DFT (PBEsol) gives half-Heusler TiFeSb (compare: mixture) a PBEsol equilibrium volume of 16.87 Å3/atom, an E_f (PBEsol) of -0.399 eV/atom and a maximum local magnetic moment (PBEsol) of 0.95 μ_B. DFT (PBEsol) predicts that orthorhombic LaI2Cl (Cmcm) (compare: mixture) has a PBEsol equilibrium volume of 41.53 Å3/atom and an E_f (PBEsol) of -1.856 eV/atom. DFT (PBEsol) gives CrRe3N2 (Amm2) (compare: mixture) a PBEsol equilibrium volume of 10.72 Å3/atom, an E_f (PBEsol) of -0.313 eV/atom and a maximum local magnetic moment (PBEsol) of 0.00 μ_B. DFT (PBEsol) gives orthorhombic SrZn2 (Imma) (compare: elements) a PBEsol equilibrium volume of 22.52 Å3/atom and an E_f (PBEsol) of -0.215 eV/atom. In the lab, it shows a volume of 24.28 Å³/atom (diffraction). DFT (PBEsol) predicts that rhombohedral ZnHfO3 (R-3c) (compare: mixture) has a PBEsol equilibrium volume of 11.73 Å3/atom and an E_f (PBEsol) of -2.636 eV/atom. DFT (PBEsol) predicts that tetragonal Y2Hf3Te2 (I4/mmm) (compare: mixture) has a PBEsol equilibrium volume of 24.63 Å3/atom and an E_f (PBEsol) of -0.760 eV/atom. DFT (PBEsol) gives orthorhombic FeCo2Si3 (Cmmm) (compare: mixture) a PBEsol equilibrium volume of 10.40 Å3/atom, an E_f (PBEsol) of -0.548 eV/atom and a maximum local magnetic moment (PBEsol) of 0.69 μ_B. DFT (PBEsol) predicts that epsilon-CoSi (compare: mixture) has a PBEsol equilibrium volume of 10.54 Å3/atom and an E_f (PBEsol) of -0.729 eV/atom. Experiment gives it a formation enthalpy of -24 kcal/mol, or -0.52 eV/atom (FeSi type). DFT (PBEsol) gives bixbyite Al2O3 (Ia-3) (compare: structure) a PBEsol equilibrium volume of 8.84 Å3/atom and an E_f (PBEsol) of -3.060 eV/atom. Experiment gives Al2O3 (R-3c) a volume of 8.47 Å³/atom (diffraction). Experiment gives Al2O3 (rhombohedral, R-3c) a formation enthalpy of -1675.7 kJ/mol (298 K).